Fr2ThSe3 (C2/m) | r2SCAN+rVV10 | field gradient Vzz (Th) -1.99 ×10²¹ V/m² | field gradient's asymmetry (Th) 0.82 | quadrupole coupling size (Th) 150 MHz | highest NQR line (Th) 40.9 MHz
Cs2Mn(SO4)F3 (P2_1/c) | r2SCAN+U | volume 18.1 Å³ per atom [expt.: volume 17.89 Å³/atom (diffraction)]
CoNi9Rh2 (P4/mmm) | DFT (r2SCAN) | mean Bader charge (Co) 0.23 e | mean Bader charge (Ni) 0.05 e | mean Bader charge (Rh) -0.33 e
Ca2Ag4Ga3Sn (P-4m2) | DFT (r2SCAN) | interband ε2 (0.5 eV) 95 | interband ε2 (0.75 eV) 50 | interband ε2 (1 eV) 29 | interband ε2 (1.25 eV) 28 | interband ε2 (1.5 eV) 22 | interband ε2 (2 eV) 11